Computed values

Sr$_{2}$InNbS$_{6}$ (#25) | PET-OMat-S (machine-learned potential) | formation enthalpy: -1.2 eV/atom
TaSbO$_{5}$ (#65) | r²SCAN+rVV10 | volume: 18 Å³/atom
Zr2Al (I4/mcm), +1% biaxial strain in the (001) plane | DFT-r2SCAN | ε$_{⊥}$ (normal to the (001) plane): -1.083 %
Cd$_{2}$TiGeO$_{6}$ (#146), biaxially strained by -1% in the (0001) plane | PBE+U | calculated minimum direct band gap: 2.345 eV
MoWO$_{5}$ (#38) | DFT-PBEsol | ρ: 6.522 g/cm³ | mean distance to the closest neighbouring atom: 1.897 Å | unit-cell edge length a: 3.783 Å | cell length b: 3.738 Å | lattice parameter c: 12.95 Å | average distance from the Mo site to its 6 nearest neighbors: 1.965 Å
MnBi2Te4 (R-3m), +1.5% biaxial strain in the (0001) plane | rev-vdW-DF2 | unit-cell edge length a: 4.383 Å | lattice parameter c: 40.34 Å | ρ: 7.298 g/cm³ | mean distance to the closest neighbouring atom: 3.011 Å | shortest bond length from Bi to its first coordination sphere: 3.069 Å | distance from Bi to its farthest first-shell neighbor: 3.307 Å; vs observed: unstrained MnBi2Te4 (R-3m): a = 4.309, c = 40.679 Å (10 K, neutron powder diffraction)
WNb$_{3}$ (#123) | DFT-PBEsol (remark: without LO-TO splitting) | ω$_{max}$(Γ): 244 1/cm
Mg2Cd3Hg3Se8 (P222) | DFT-r2SCAN | harmonic mean of the directional hole effective masses: 0.221 m0
CsLi3Fe4F12 (Pm) | DFT-r2SCAN | total magnetic moment per atom: 0.0 Bohr magnetons per atom
La$_{2}$CdS$_{4}$ (#227), in the unit cell of Lu$_{2}$CdS$_{4}$ | DFT-HSE06 | calculated bandgap energy: 1.8 eV; vs observed: unstrained La2CdS4 (Th3P4 type, I-43d): optical gap 2.6 eV (approximate, optical absorption)
MnAu$_{2}$ (#139) | DFT-PBE | ρ: 14.72 g/cm³ | mean distance to the closest neighbouring atom: 2.785 Å | unit-cell edge length a: 3.400 Å | average distance from the Mn site to its 8 nearest neighbors: 2.785 Å; vs observed: density 15.33 g/cm³ (body-centred tetragonal, powder, Debye-Scherrer X-ray diffraction), a = 3.369, c = 8.756 Å (tetragonal)
CoNi$_{3}$Sn$_{4}$ (#146) | DFT-PBEsol | ρ: 9.448 g/cm³ | mean distance to the closest neighbouring atom: 2.614 Å | unit-cell edge length a: 7.064 Å | lattice parameter c: 8.662 Å | average distance from the Sn site to its 13 nearest neighbors: 2.872 Å
PdInAl (#216) | DFT-PBE | volume: 20 Å³/atom
zirconium monosilicide (ZrSi) (#194), biaxially strained by +0.8% in the (0001) plane | DFT-PBEsol | lattice parameter c: 6.758 Å | ρ: 4.894 g/cm³ | mean distance to the closest neighbouring atom: 2.732 Å | shortest bond length from Si to its first coordination sphere: 2.732 Å | distance from Si to its farthest first-shell neighbor: 2.732 Å | ε$_{⊥}$ (normal to the (0001) plane): -0.657 %; vs observed: unstrained ZrSi (phase not stated): density 5.654 g/cm³ (X-ray)
Ag$_{3}$In (#164), biaxially strained by -1.2% in the (0001) plane | DFT-r2SCAN (remark: without LO-TO splitting) | ω$_{max}$(Γ): 160 1/cm
RbY$_{2}$CuS$_{4}$ (#63), in the unit cell of KY$_{2}$CuS$_{4}$ | DFT-PBEsol | mean distance to the closest neighbouring atom: 2.548 Å | average distance from the Rb site to its 6 nearest neighbors: 3.175 Å
Lu$_{2}$ZnS$_{4}$ (#227) | DFT-PBE | bulk modulus B$_{0}$: 70 GPa
MgZnO2 (P4mm), +1.5% uniaxial strain along [001] | DFT-PBEsol | energy relative to the unstrained structure: 1.179 meV per atom | uniaxial stress (tension positive): 2.736 GPa
AgBiPCl (Pmn21), -1.5% uniaxial strain along [100] | PBE+D3(BJ) | volume: 23 Å³/atom
SnWO$_{5}$ (#38) | PET-OMat-S (machine-learned potential) | volume: 15 Å³/atom
MnCu$_{3}$ (#221) | DFT-PBE (remark: not the ground state) | formation enthalpy: 0.1 eV/atom
ordered HfS$_{0.5}$SeTe$_{0.5}$, nanosheet, -1.6% in-plane biaxial strain | DFT-PBEsol | mean density of states in a window of roughly ±0.2 eV centred on E$_{F}$: 0.154 states/eV per atom | energy relative to the unstrained structure: 5.011 meV per atom | average in-plane stress (tensile positive): -1.222 N/m
ordered ZrGe$_{0.5}$Sn$_{0.5}$ (#156) | PET-MAD-S 1.6 (machine-learned potential) | formation enthalpy: 0.0 eV/atom
L12 TiPd$_{3}$ | PBEsol+SOC (remark: doubtful) | mean density of states in a window of roughly ±0.2 eV centred on E$_{F}$: 0.344 states/eV per atom